crystal; symmetry; case; experiment; method; volume per atom [Å³/atom]
famatinite Cu3SbS4; I-42m; +2.4% biaxial strain in the (100) plane; unstrained Cu3SbS4 (I-42m): volume 19.49 Å³/atom (diffraction); HSE; 20.1
Hg2MgTe3; Imm2; at a pressure of 6 GPa; -; PET-OMat-S (machine-learned potential); 31.6
Si5Ge3; Cm; -; -; PET-MAD-S 1.6 (machine-learned potential); 21.1
AlGa4N4Sb; Imm2; -; -; r²SCAN; 13.5
FrRb2Br3; P-3m1; -; -; GGA-PBEsol; 43.0
Ni2LaP2; I4/mmm; biaxial ε_∥ = -1%, (001) plane; unstrained Ni2LaP2 (I4/mmm): volume 15.47 Å³/atom (diffraction); r²SCAN; 16.0
Zn2HgPbS4; R3m; -; -; r2SCAN+rVV10; 24.0
SnBiTe3; R-3; -; -; PBEsol+D3(BJ); 31.9